First-principles data

With PBE, we obtain for Na2ZnH4 (I-42d) a net spin moment of 0.00 μ_B/atom.

With PBE, we obtain for PrCuPtO4 (C2/c) (remark: 4f moments left out) a net spin moment of 0.06 μ_B/atom.

With r2SCAN+rVV10, we obtain for Zr3I5Cl (C2/m) a net spin moment of 0.00 μ_B/atom.

With r2SCAN+rVV10, we obtain for RbLiY2Se4 (R-3m) a net spin moment of 0.00 μ_B/atom.

Calculations on MnPt3O7 (R-3) with r2SCAN+U+rVV10 yield a net spin moment of 0.00 μ_B/atom.

With r²SCAN, we obtain for LuNiBC (P4/nmm) a net spin moment of 0.00 μ_B/atom.

Calculations on Na4BeO3 (Imm2) with HSE06 yield a net spin moment of 0.00 μ_B/atom.

Calculations on Li4N2(CN2) (P4/mmm) with r²SCAN yield a net spin moment of 0.00 μ_B/atom.

With PBE, we obtain for boron subphosphide (R-3m) a net spin moment of 0.00 μ_B/atom.

Calculations on FeCo (P63/mmc) with PBE yield a net spin moment of 2.04 μ_B/atom. In experiments on Fe0.5Co0.5 (Pm-3m), the saturation moment per atom is 2.42 μB (magnetization).

With r2SCAN+U+rVV10, we obtain for Mn2Cl5 (P21) a net spin moment of 0.00 μ_B/atom.

With r2SCAN+rVV10, we obtain for Hf4B2Te3 (R3m) a net spin moment of 0.00 μ_B/atom.